DFT results

Compound	Space group	Case	Theory	Remark	Result	experiment
ordered MgGe0.5Si0.5O3	Cc, #9	(010) biaxial strain, ε = +1.2%	r2SCAN meta-GGA	-	calculated band gap 4.03 eV	-
ordered MgS0.5Se0.5	P3m1, #156	-	vdW-DF-C09	-	hole mass (harmonic mean over directions) 0.794 m_e	-
double perovskite ReSr2LiO6	Fm-3m, #225	-	r2SCAN meta-GGA	-	lattice constant a 7.848 Å; density 6.382 g/cm³; mean distance to the nearest neighbour 2.069 Å	-
WSSe	P3m1, #156	+0.75% axial strain in the [11-20] direction	GFN1-xTB (tight binding)	-	calculated smallest direct gap 1.301 eV	WSSe (alloy, P63/mmc): optical gap 1.77 eV (1 layer, micro-photoluminescence peak)
ordered Sn0.25Ge0.25Si0.5O2	Pmmm, #47	+0.5% axial strain in the [010] direction	MACE-MPA-0 (machine-learned potential)	-	volume 9.6 Å³/atom	-
Mn7NaO7F	P3m1, #156	-1.6% axial strain in the [0001] direction	DFT (PBE)	not the ground state	volume 14.0 Å³/atom	-
TaTiC2	P4/mmm, #123	-	SevenNet-0 (machine-learned potential)	-	energy of formation -0.84 eV/atom	-
ordered Sn0.5Si0.5O2	Cmmm, #65	(010) biaxial strain, ε∥ = +1%, ε⊥ = 0	DFT (PBEsol)	-	mean distance to the nearest neighbour 1.856 Å; shortest distance from O to its first shell of neighbours 1.780 Å; longest distance from O to its first shell of neighbours 2.275 Å	-